Computed values

## YRu$_3$Si$_2$ [P6/mmm], +1.5% biaxial strain in the (10-10) plane
PET-MAD-S 1.6 (machine-learned potential) results
V/N: 16.1 A^3/atom

## Hg2SeTe [R3m]
PET-OMat-S+D3(BJ) (machine-learned potential) results
V/N: 32.3 A^3/atom

## ScLuAl$_2$S$_6$ [P2$_1$/c]
DFT-r2SCAN results
V/N: 20.1 A^3/atom

## Heusler Ni$_2$CuSn
SevenNet-l3i5 (machine-learned potential) results
V/N: 13.3 A^3/atom
measured: volume = 13.05 Å³/atom (diffraction)

## PbSi$_5$Ge$_6$ [Cm]
DFT-r2SCAN results
V/N: 22.7 A^3/atom

## BiSbSTe$_2$ [R3m]
PBE+D3(BJ) results
V/N: 29.5 A^3/atom

## Si$_4$CGe$_3$ [Amm2], -0.8% uniaxial strain along [010]
PBE+D3(BJ) results
V/N: 18.2 A^3/atom

## cubic MoNaS3 [#221], at p = 1.5 GPa
DFT-PBE results
V/N: 20.9 A^3/atom

## Ba$_4$Ti$_3$O$_{10}$ [Cmce], +1.2% uniaxial strain along [010]
rigid-ion Morse (force field) results
remark: doubtful
V/N: 14.0 A^3/atom

## RuCuAl [F-43m]
PET-OMat-S (machine-learned potential) results
V/N: 15.2 A^3/atom

## TiSiC$_2$ [P3m1], -1.2% biaxial strain in the (0001) plane
DFT-PBE results
V/N: 11.7 A^3/atom

## RuO2 [Fm-3m], at 3 GPa
DFT-PBE results
V/N: 9.3 A^3/atom
measured: RuO2 (P42/mnm) at ambient pressure: volume = 10.46 Å³/atom (diffraction)

## Zr2FeNi3 [R-3m]
PET-OMat-S (machine-learned potential) results
V/N: 14.1 A^3/atom

## Ge$_2$Sc$_2$SeTe$_4$ [Cm]
r²SCAN+rVV10 results
V/N: 27.8 A^3/atom

## Al$_3$P$_2$As [Imm2]
GFN1-xTB (tight binding) results
V/N: 21.4 A^3/atom

## FeCoNi2 [Cmmm]
DFT-PBE results
V/N: 11.1 A^3/atom